First-principles data

SevenNet-l3i5 (machine-learned potential) run on tetragonal Sr2MgWO6, -0.5% [001] uniaxial strain finished: cell volume per atom = 12.9 Å³ per atom
PBEsol run on ordered Zr0.5Hf0.5O2 (space group No. 115), -2% equibiaxial strain in (001) finished: cell volume per atom = 10.6 Å³ per atom
PBEsol run on NbMoN2 (space group P-6m2), at 10 GPa finished: cell volume per atom = 9.9 Å³ per atom
PBEsol run on pyrite-type ZnSe2, -2% [110] uniaxial strain finished: cell volume per atom = 20.1 Å³ per atom
PBE run on KBaSnBiO6 (space group No. 216), P = 12 GPa finished: cell volume per atom = 13.7 Å³ per atom
r2SCAN+D3(BJ) run on ordered PtSe1.75Te0.25 (space group No. 8), -0.8% equibiaxial strain in (001) finished: cell volume per atom = 21.1 Å³ per atom
SevenNet-l3i5 (machine-learned potential) run on Cu2NiSe3 (space group No. 187), P = 4.5 GPa finished: cell volume per atom = 18.7 Å³ per atom
PBEsol run on Ga5AlAs6 (space group No. 146) finished: cell volume per atom = 22.7 Å³ per atom
GFN1-xTB (tight binding) run on ZrTi3O8 (space group Cm) finished: cell volume per atom = 11.4 Å³ per atom
PBEsol run on L10 PdZn finished: cell volume per atom = 13.7 Å³ per atom [experimental value: volume = 14.06 Å³/atom (diffraction)]
PBE run on GaAl3B2P6 (space group Cm), -3% biaxial strain in the (100) plane finished: cell volume per atom = 16.8 Å³ per atom
PBE run on fcc Fe (remark: not the ground state) finished: cell volume per atom = 10.7 Å³ per atom [experimental value: volume = 11.58 Å³/atom (diffraction)]
PBEsol run on Pb2ZrSnO6 (space group Pmm2) finished: cell volume per atom = 14.1 Å³ per atom
PBE run on body-centered cubic Ge (space group No. 229), P = 0.5 GPa finished: cell volume per atom = 19.1 Å³ per atom [experimental value: Ge (Fd-3m) at ambient pressure: volume = 22.64 Å³/atom (298 K, diffraction)]
PBE run on Ba2PbTi3O9 (space group No. 123) finished: cell volume per atom = 12.9 Å³ per atom
PBEsol run on NbW4Ge3Si7 (space group No. 8) finished: cell volume per atom = 14.0 Å³ per atom
r²SCAN run on Cu3AsSe4 (space group No. 121), +3% [100] uniaxial strain finished: cell volume per atom = 21.6 Å³ per atom
SevenNet-0 (machine-learned potential) run on Cd2Hg2SeSTe2 (space group No. 25) finished: cell volume per atom = 32.5 Å³ per atom
PBEsol run on GeSi2C2Sn (space group No. 44), +0.5% [010] uniaxial strain finished: cell volume per atom = 14.8 Å³ per atom
MACE-MPA-0 (machine-learned potential) run on Zn2Sc2O5 (space group P63/mmc) finished: cell volume per atom = 12.6 Å³ per atom
LDA run on BaSrHf2O6 (space group No. 65) finished: cell volume per atom = 13.6 Å³ per atom
PET-MAD-S 1.6 (machine-learned potential) run on HfPbGeSiO8 (space group No. 2) finished: cell volume per atom = 10.8 Å³ per atom
PBEsol run on Sr2LaTaO6 (space group No. 148) finished: cell volume per atom = 15.0 Å³ per atom
LDA run on GaAlNAs (space group Pmm2) finished: cell volume per atom = 15.7 Å³ per atom
PET-OMAD-S (machine-learned potential) run on WS3 (space group Cmcm) finished: cell volume per atom = 37.5 Å³ per atom
PBEsol run on Pd5NiGe3 (space group No. 38), -2.4% equibiaxial strain in (001) finished: cell volume per atom = 14.0 Å³ per atom
MACE-MPA-0 (machine-learned potential) run on C2Si3 (space group No. 8) finished: cell volume per atom = 12.1 Å³ per atom
MACE-MPA-0 (machine-learned potential) run on NiSb (space group No. 225) finished: cell volume per atom = 18.5 Å³ per atom [experimental value: NiSb (P63/mmc): volume = 17.22 Å³/atom (diffraction)]
GFN1-xTB (tight binding) run on TaNbMo2S8 (space group No. 6) finished: cell volume per atom = 16.5 Å³ per atom
r²SCAN run on Pt2Pd2GeSi (space group No. 8) finished: cell volume per atom = 16.0 Å³ per atom
PBEsol run on LaCuMo2O6 (space group No. 123) finished: cell volume per atom = 12.1 Å³ per atom
PBE+U run on V3SbO6 (space group No. 146) finished: cell volume per atom = 11.7 Å³ per atom